First-principles data

We ran GFN1-xTB (tight binding) on GaAlAs2 (P3m1) and found that its bulk modulus B is 61 GPa.
When Re2SeTe3 (P3m1) is calculated with DFT (PBE) (remark: doubtful: it includes the strain energy of another functional's geometry), the ΔE_f is 0.25 eV per atom.
When Ag2CoGeO4 (P-3m1) (ε_biax = +1% in the (10-10) plane) is calculated with PBE+D3(BJ), the average volume per atom is 13.0 Å3/atom.
When NiPdSi2 (P2_1/m) is calculated with SevenNet-l3i5 (machine-learned potential), the Voigt–Reuss–Hill shear modulus is 33.71 GPa and the Hill Young's modulus E_H is 94.36 GPa.
Experiment gives TiCu (P4/mmm) a volume of 14.08 Å³/atom (diffraction). We ran DFT (LDA) on TiCu (P-6m2) and found that its average volume per atom is 13.2 Å3/atom.
When Al3Ga2N3As2 (Cm) is calculated with DFT (LDA), the density of states N(E) averaged over approximately E_F ± 0.2 eV is 0.173 states/eV per atom.
Experimentally, HgSO4 (Pmn21) has a volume of 12.59 Å³/atom (diffraction). When mercury(II) sulfate (F-43m) is calculated with PBEsol+U, the average volume per atom is 24.8 Å3/atom.
When ZnAg2Sn (Fm-3m) is calculated with DFT (PBEsol), the lowest Γ-point phonon frequency excluding acoustic modes (imaginary reported as negative) is 77.47 1/cm.
We ran DFT (r2SCAN) on Pb3Ge5 (P3m1) (remark: doubtful: it includes the strain energy of another functional's geometry) and found that its ΔE_f is 0.24 eV per atom.
We ran AM05 on CsCl-type LiAg (Pm-3m) and found that its bulk modulus B is 47 GPa.
When cooperite (platinum monosulfide) is calculated with DFT (r2SCAN), the Voigt–Reuss–Hill shear modulus is 35.59 GPa, the Hill Young's modulus E_H is 98.63 GPa, the C11 is 213.9 GPa, the C12 is 57.24 GPa and the C13 is 126.7 GPa.
We ran DFT (r2SCAN) on YGaN2 (R-3m) and found that its calculated minimum vertical band gap is 2.434 eV.
We ran DFT (r2SCAN) on In2Ga2SbAs3 (R3m) and found that its calculated E_gap is 0.00 eV.
In experiments on CoFe (Pm-3m), the volume is 11.66 Å³/atom (diffraction). We ran DFT (PBEsol) on CoFe (P3m1) and found that its average volume per atom is 10.7 Å3/atom.
When dihafnium sulfide (P6_3/mmc) (P = 12 GPa) is calculated with DFT (LDA) (remark: doubtful: the average over energy may be far from the value at the Fermi level itself, and can even change the other way), the density of states N(E) averaged over approximately E_F ± 0.2 eV is 0.412 states/eV per atom.
As measured, unstrained Sn (I41/amd) has a volume of 27.06 Å³/atom (298 K, diffraction). We ran GFN1-xTB (tight binding) on hexagonal diamond elemental tin (ε_biax = -1% in the (11-20) plane) and found that its average volume per atom is 34.2 Å3/atom.
When CoCuAl2 (Pmc21) is calculated with PET-OMat-S (machine-learned potential), the average volume per atom is 12.7 Å3/atom.
When CHfSiO6 (P1) is calculated with PET-OMat-S+D3(BJ) (machine-learned potential), the average volume per atom is 12.0 Å3/atom.
When an ultrathin sheet of Hf3SnS8 is calculated with HSEsol, the calculated minimum vertical band gap is 0.844 eV.
In the lab, unstrained TiO2 (anatase, I41/amd) shows a band gap of 3.2 eV (bulk value). We ran hybrid DFT (HSE06) on anatase titania (I4_1/amd) (ε_biax = +2% in the (001) plane) and found that its calculated E_gap is 3.46 eV.
When AlB2-type niobium diboride (P6/mmm) (ε_biax = +1.2% in the (0001) plane) is calculated with PET-OMAD-S (machine-learned potential), the energy difference ΔE with respect to the unstrained lattice is 4.230 meV atom⁻¹ and the half-trace of the in-plane stress tensor (compression negative) is 7.116 GPa.
We ran DFT (PBEsol) on MnFe2Ni9 (P-3m1) (ε_biax = +1.5% in the (0001) plane) and found that its net spin moment is 1.20 μB per atom.
When ordered AlP0.5Sb0.5 (R3m) (ε_biax = +2% in the (0001) plane) is calculated with DFT (PBE), the average volume per atom is 26.0 Å3/atom.
When ordered W0.75Mo0.25 (P2/m) is calculated with revTPSS, the density of states N(E) averaged over approximately E_F ± 0.2 eV is 0.456 states/eV per atom and the average electron speed at the Fermi level is 7.583 10⁵ m/s.
When AuInTe2 (P3m1) is calculated with DFT (PBEsol), the ΔE_f is -0.13 eV per atom.
We ran DFT (PBEsol) on an ultrathin sheet of BiSbS3 (lattice fixed to that of BiSbSe3) and found that its electron affinity (EA) is 5.81 eV.
When ordered ZnS0.25Se0.75 (Pmm2) is calculated with DFT (LDA) (remark: doubtful: it includes the strain energy of another functional's geometry), the ΔE_f is -0.35 eV per atom.
When Zn2Ge (Fd-3m) is calculated with PET-OMat-S (machine-learned potential), the ΔE_f is 0.18 eV per atom.
We ran PBE+U on MnBi2F12 (I-42d) and found that its average volume per atom is 18.6 Å3/atom.
When Pb3ZrTi2O9 (Pmm2) (ε_biax = +1% in the (010) plane) is calculated with DFT (r2SCAN), the distance from O to its farthest first-shell neighbor is 2.115 Å and the strain perpendicular to the (010) plane is -0.696 %.
We ran DFT (PBEsol) on SnCdF4 (R-3m) and found that its hole effective mass m_h* harmonically averaged over directions is 3.123 m_e, its Voigt–Reuss–Hill shear modulus is 22.00 GPa, its Hill Young's modulus E_H is 61.28 GPa, its C11 is 116.1 GPa and its C12 is 83.50 GPa.
We ran DFT (r2SCAN) on Ru2Co (P-3m1) (lattice fixed to that of Ru2Pt) and found that its calculated E_gap is 0.00 eV.